compound  space group  functional  remark  result  observed
tetragonal Ca₂Cu₃AuAl₄  P-4m2  DFT (r2SCAN)  -  theoretical electronic band gap E_g with SOC included 0.00 eV  -
tetragonal Ba₃Sc₂O₅F₂  I4/mmm  hybrid DFT (HSE06)  -  theoretical E_g (direct) 5.71 eV; theoretical electronic band gap E_g with SOC included 5.47 eV  -
VRuGa  I4mm  DFT (r2SCAN)  -  shear elastic modulus 98.7 GPa; tensile modulus 256 GPa; Poisson's ratio (μ) 0.30; density 9.09 g/cc; bulk modulus 211 GPa; A^U 0.82  -
CsCrAs2O7  P21/c  r²SCAN+U  -  Cr quadrupolar coupling constant C_Q (absolute value) 2.55 MHz; Cr NQR frequency ν_NQR (highest line) 1.34 MHz  -
monoclinic SnV₃O₉  Cc  r²SCAN+U  -  B/G ratio 1.56; longitudinal wave velocity 4.76 km s⁻¹; transverse wave speed c_T 2.80 km s⁻¹; Debye velocity 3.10 km s⁻¹; Debye temperature (Θ_D) 365 K; κ_min 0.90 W m⁻¹ K⁻¹  -
Sr2NiH6  Cmce  DFT (r2SCAN)  -  hull distance 0.0 meV per atom; cohesion energy 3.01 eV per atom; density 3.95 g/cc  -
Y3Ni2Sn3  Cmcm  DFT (r2SCAN)  -  ratio of absorption cross-section to particle volume for a small sphere suspended in water at wavelengths of 400 to 700 nm 16 μm²/μm³; ratio of absorption cross-section to particle volume for a small sphere suspended in water at wavelengths of 700 to 1350 nm 6.4 μm²/μm³  -
orthorhombic Ni₆B₂P  Immm  DFT (r2SCAN)  -  formation energy per atom -0.31 eV per atom  -
orthorhombic URhGe  Pnma  DFT (r2SCAN)  -  DOS at the Fermi level 0.73 per eV per atom  -
orthorhombic Cr₂CoIr  Pmm2  DFT (r2SCAN)  -  PDOS(E_F) of chromium 3d orbitals per eV per atom of Cr 0.60; PDOS(E_F) of cobalt 3d orbitals per eV per atom of Co 0.61; PDOS(E_F) of iridium 5d orbitals per eV per atom of Ir 0.40  -
tetragonal CaMo₂Ge₂C  P4/mmm  DFT (r2SCAN)  -  average partial charge on calcium by Bader partitioning 1.43 e; average partial charge on molybdenum by Bader partitioning 0.73 e; average partial charge on germanium by Bader partitioning -0.71 e; average partial charge on carbon by Bader partitioning -1.48 e  -
orthorhombic CuAu₄Al  Cmmm  DFT (r2SCAN)  -  real permittivity ε′ at 633 nm -16; ε″(633 nm) 6.4  -
tetragonal HfZnGa₆  P4/mmm  DFT (r2SCAN)  -  DOS at the Fermi level 0.36 per eV per atom  -
monoclinic PrICl₂  P2₁/m  hybrid DFT (HSE06)  4f levels left out  theoretical energy gap 3.94 eV  -
trigonal Mg₃Ag₂Ga₄Al₂  P-3m1  DFT (r2SCAN)  -  4d-projected electron count per Ag site in the occupied bands 9.7; normalized first moment of the occupied Ag 4d projected density of states about E_F -5.89 eV; 4s-projected electron count per Ga site in the occupied bands 1.4; normalized first moment of the occupied Ga 4s projected density of states about E_F -6.70 eV; 4p-projected electron count per Ga site in the occupied bands 2.9; normalized first moment of the occupied Ga 4p projected density of states about E_F -3.09 eV  -
NiPt2Ag  R3m  DFT (r2SCAN)  -  interband part of Im ε(ω) at a photon energy of 0.5 eV 60; interband part of Im ε(ω) at a photon energy of 0.75 eV 41; interband part of Im ε(ω) at a photon energy of 1 eV 28; interband part of Im ε(ω) at a photon energy of 1.25 eV 26; interband part of Im ε(ω) at a photon energy of 1.5 eV 21; interband part of Im ε(ω) at a photon energy of 2 eV 16  -
monoclinic CsMo₂O₃(PO₄)₂  P2₁/c  r²SCAN+U  -  m*_h,b 5.6 m_e  -
monoclinic Co₃RhSe₈  C2/m  r²SCAN+rVV10  -  unscreened Drude plasma energy 3.79 eV; smallest principal value of unscreened ħω_p 2.89 eV; position of the lowest plasmon resonance 21.60 eV; opaque-surface solar absorptance α_sol 45 %; visible transmittance T_vis at a film thickness of 10 nm 27 %; spectral extent of optical hyperbolicity 0.00 eV  -
orthorhombic Cs₂VO(P₂O₇)  Pnma  r²SCAN+U  -  J_s 0.050 T  -
monoclinic CrSb₂  C2/c  DFT (r2SCAN)  -  mean atomic volume 25.5 Å³/atom  CrSb2 (Pnnm): volume 22.59 Å³/atom (diffraction)
monoclinic Li₉Al₄  C2/m  DFT (r2SCAN)  -  shear elastic modulus 28.0 GPa; tensile modulus 64.6 GPa; Poisson's ratio (μ) 0.15; density 1.30 g/cc; bulk modulus 30.5 GPa; A^U 2.4  -
RbHg2F  Cmcm  r²SCAN+rVV10  -  mean atomic volume 27.7 Å³/atom  -
trigonal RbPu₂Br₆  P-31m  r²SCAN+rVV10 shifted to the HSE06 gap  -  refractive index at 589 nm (E ⊥ c) 1.85; c-axis refractive index at 589 nm 1.93  -
LiRhZnSn  F-43m  DFT (r2SCAN)  -  position of the reflectivity dip 620 nm; dip reflectance 37 %  -
Th2Te3O11  P21/c  DFT (r2SCAN)  -  average partial charge on thorium by Bader partitioning 2.89 e; average partial charge on tellurium by Bader partitioning 2.75 e; average partial charge on oxygen by Bader partitioning -1.28 e  -
monoclinic CeCuF₅  C2/c  hybrid DFT (HSE06)  -  theoretical E_g (direct) 4.11 eV  -
orthorhombic AgZnGa₃  Cmcm  DFT (r2SCAN)  -  spectral extent of optical hyperbolicity 0.00 eV; average imaginary part of the interband relative permittivity (800–2500 nm) 73  -
PtAuAl4  P4/mmm  DFT (r2SCAN)  metallic, and in good metals electrons carry most of the heat  electronic contribution to the thermal conductivity at 300 K (Wiedemann–Franz law) 110 W m⁻¹ K⁻¹; B/G ratio 3.00; longitudinal wave velocity 4.85 km s⁻¹; transverse wave speed c_T 2.33 km s⁻¹; Debye velocity 2.62 km s⁻¹; Debye temperature (Θ_D) 300 K; κ_min 0.78 W m⁻¹ K⁻¹  -
orthorhombic La₂Ni₂Sn₃  Cmcm  DFT (r2SCAN)  -  average volume of lanthanum atoms by Bader partitioning 23.0 Å3; average volume of nickel atoms by Bader partitioning 16.6 Å3; average volume of tin atoms by Bader partitioning 28.3 Å3  -
monoclinic Sc₄GeTe₂S  P2/m  hybrid DFT (HSE06)  -  theoretical electronic band gap E_g with SOC included 0.00 eV  -
tetragonal La₂Pd₄SbAs₃  P-4m2  DFT (r2SCAN)  -  4p-projected electron count per As site in the occupied bands 3.6; normalized first moment of the occupied As 4p projected density of states about E_F -3.76 eV  -
tetragonal Y₈Ge₅Te  I-4  DFT (r2SCAN)  -  net μ_spin (SOC) 1.97 μB per formula unit  -